First-principles data

TlTaO₂I₂ in P4/mmm | r2SCAN+rVV10 | density: 7.38 g/cm³ | energy above competing phases: 145 meV/atom | cohesive energy: 4.90 eV/atom
Ba₂Ru₂AuB₂ in I4/mmm | DFT (PBEsol) | volume: 20.9 Å³/atom
CuBeAl in Imma | r2SCAN meta-GGA | width of the hyperbolic range of photon energy: 0.00 eV | chroma C*: 5 | lightness L*: 83 | redness a*: -4 | yellowness b*: -3 | least plasma energy over polarisations: 5.73 eV
CsMoAsO₆ in Pnma | r2SCAN with independent particles and HSE06's gap, where absorption reaches 1 per μm | photon energy at which absorption reaches 1 per μm: 3.52 eV
LiY₂TcH₆ in Fm3̄m | r2SCAN meta-GGA | formation energy: -0.47 eV/atom
YGaGeO₅ in Pbam | r2SCAN meta-GGA | electron effective mass: 0.39 m_e
Mg₃Tl in I4/mmm | r2SCAN meta-GGA | density: 5.06 g/cm³ | cohesive energy: 1.84 eV/atom | states at Fermi level: 0.386 per eV per atom
Ca5Ga3 in I4/mcm | r2SCAN meta-GGA | volume: 29.1 Å³/atom
LiLu2CuTe4 in P21/m | r2SCAN+rVV10 | volume: 26.9 Å³/atom
K₂PbCl₆ in P3̄1m | the Bethe-Salpeter equation (on r2SCAN's bands) | binding energy of the lowest singlet exciton by the Bethe-Salpeter equation: 1.971 eV | height of the lowest singlet exciton above the lowest triplet: 231.3 meV
NaAuS₂ in C2/m | r2SCAN meta-GGA | formation energy: -0.60 eV/atom
YPd₂Ga₃ in P6/mmm | r2SCAN, from the optical spectrum | plasma energy of the free electrons: 5.62 eV
Ti₃ON₂ in Immm | r2SCAN meta-GGA | density: 5.42 g/cm³ | energy above competing phases: 39 meV/atom | cohesive energy: 6.60 eV/atom | states at Fermi level: 0.45 per eV per atom
Sc2CBr2 in R-3m | r2SCAN+rVV10 | static dielectric constant: 21.1
TaWS₄ in Pmm2 | r2SCAN with spin-orbit coupling | mean spin splitting at the Fermi level in r2SCAN: 188 meV
Ga₂AsSeI in Pmn2₁ | HSE06 hybrid DFT | calculated least direct gap: 1.56 eV
Pb2TeI2 in P-3m1, carriers: electrons | PBEsol, with HSE06's band energies | electron mobility from full matrix elements, along the best axis: 170 cm²/(V s) | electron mobility in the basal plane: 170 cm²/(V s) | electron mobility along c, where the crystal is tetragonal, trigonal or hexagonal: 18 cm²/(V s) | weighted electron mobility, the mobility times the density-of-states mass to the power 3/2: 26 cm²/(V s) | momentum relaxation time of electrons: 15 fs | size of the Seebeck coefficient with 10¹⁸ electrons per cm³, by that model: 360 μV/K
Be2B2O5 in I-42m | at 0 K, r2SCAN | largest clamped Pockels coefficient r: 0.69 pm/V | clamped n³r in the best direction: 2.5 pm/V | largest clamped n³r over the permittivity along the field: 0.49 pm/V
CaHgCl₄ in P1̄ | r2SCAN+rVV10 | calculated band gap: 2.97 eV
PbHClF₂ in P2₁/m | r2SCAN+rVV10 | magnetic moment: 0.00 μB/atom
δ′-NbN in P63/mmc | r2SCAN meta-GGA | density: 8.33 g/cm³ | energy above competing phases: 27 meV/atom | cohesive energy: 6.92 eV/atom | states at Fermi level: 0.17 per eV per atom [lab value: NbN (cubic, Fm-3m): density = 8.47 g/cm³ (298 K); NbN (phase not stated): cohesive energy = 7.51 eV per atom]
Na₂Ca(CO₃)₂ in P1 | r2SCAN meta-GGA | volume: 12.1 Å³/atom [lab value: Na2Ca(CO3)2 (Pbca): volume = 12.20 Å³/atom (296 K, diffraction)]
BiF₃ in Imm2 | vdW-DF-cx | density: 7.64 g/cm³ [lab value: BiF3 (cubic, Fm-3m): density = 8.3 g/cm³ (298 K)]
Li₂CuP in F4̄3m | r2SCAN meta-GGA | magnetic moment: 0.00 μB/atom